DFT-LDA predicts that KBa₃ (Fm3̄m) has a calculated bandgap energy of 0.00 eV. r²SCAN predicts that Pd5AlI2 (I4/mmm) has a calculated bandgap energy of 0.00 eV. HSE03 predicts that a sheet of HfZrSe4 (P21/m) (1 layer) has a calculated bandgap energy of 0.92 eV. Experiment gives Bi2Se3 (trigonal layered, R-3m) a band gap of 0.2 eV (optical measurement). rVV10 gives orthorhombic Bi2Se3 (Pnma) a calculated bandgap energy of 0.84 eV. Experimentally, bulk CaCd2P2 (P-3m1) has a band gap of 1.58 eV (powder, photoluminescence). GGA-PBE predicts that CaCd₂P₂ (112̄0) (P3̄m1) (thickness t = 4.3 Å) has a calculated bandgap energy of 1.14 eV. GGA-PBE predicts that RbBiO₃ (Pm3̄m) has a calculated bandgap energy of 0.00 eV. PBE+D3(BJ) predicts that ordered Sn₀.₇₅Si₀.₂₅ (P3m1) has a calculated bandgap energy of 0.00 eV. GGA-PBE predicts that the (11-20) surface of Al2PSb (R3m) (6.2 Å film) (remark: doubtful: the gap is so narrow that the bands may be crossed or inverted) has a calculated bandgap energy of 0.08 eV. GGA-PBE predicts that BaSrTiNbO₆ (F4̄3m) has a calculated bandgap energy of 0.00 eV. HSE06@PBE gives the (001) surface of ZrNF (P21/c) (5.3 Å film) a calculated bandgap energy of 2.32 eV. DFT-LDA predicts that the (11-20) surface of AlInO3 (R3c) (7.7 Å film) has a calculated bandgap energy of 1.68 eV. PBEsol+D3(BJ) gives Rb2SnBr3I3 (Fmm2) a calculated bandgap energy of 0.25 eV.